Computed values

DFT-PBEsol gives ordered SrHf₀.₅Ti₀.₅O₃ in #124 (remark: doubtful) a hole conductivity effective mass (directional harmonic mean) of 1.872 m0.
DFT (LDA) gives Zr₂TiN₃ in #10 a DOS near E_F (about ±0.4 eV) of 0.399 states/eV per atom.
DFT-PBEsol predicts that monoclinic YNbO₄ has a minimum pair distance r_min around Nb sites of 1.854 Å.
revPBE+D3(BJ) gives rhombohedral Bi in R-3m (+1.5% shear strain between [1-100] and [0001]) an elastic strain energy of 0.698 meV per atom and a τ of 0.414 GPa.
optB88-vdW predicts that 1T-HfS2 in P-3m1 has a cell volume per atom of 22.2 Å³/atom.
Experiment gives unstrained SnF4 (I4/mmm) a volume of 13.01 Å³/atom (diffraction). r2SCAN+D3(BJ) gives SnF4 in I4/mmm (+1.6% biaxial strain in the (001) plane) a cell volume per atom of 13.2 Å³/atom.
DFT-PBE gives thortveitite-type Y₂Si₂O₇ (+0.8% (100) biaxial strain) a conduction-band effective mass of 0.52 m0.
PBE+D3(BJ) gives a sheet of MgCl2 a conduction-band effective mass of 0.41 m0.
PET-OMat-S (machine-learned potential) predicts that ordered Ga₀.₆Al₀.₄As₀.₆Sb₀.₄ in #119 has a cell volume per atom of 26.2 Å³/atom.
DFT-PBEsol predicts that ordered Ti₀.₅Hf₀.₅O₂ in #65 (-0.8% (001) biaxial strain) has a theoretical smallest direct gap of 2.285 eV.
SCAN gives Li3AsO4 in Pmn21 (+2.4% uniaxial strain along [001]) a conduction-band effective mass of 0.60 m0.
DFT-PBEsol predicts that ordered In₀.₅Ga₁.₅O₃ in #8 (+1% (010) biaxial strain) has a d_max from Ga to its first coordination shell of 2.172 Å and a strain perpendicular to the (010) plane of -0.407 %.
DFT-PBEsol predicts that GaAl₂As₃ in #156 (+1.2% (0001) biaxial strain) has a lowest zone-centre optic mode frequency (negative when imaginary) of 58.27 cm^-1.
DFT-PBEsol predicts that PtSe in #131 (remark: without LO-TO splitting) has a highest phonon wavenumber at q = 0 (without LO–TO splitting) of 285 cm^-1.
r2SCAN+rVV10 predicts that Ti2CO2 in I-4m2 has a cell volume per atom of 12.4 Å³/atom.
PET-MAD-S 1.6 (machine-learned potential) predicts that Hf₃Ru₃As₂P in #174 (+3% (11-20) biaxial strain) has an elastic strain energy of 27.57 meV per atom and a half-trace of the in-plane stress tensor (compression negative) of 9.010 GPa.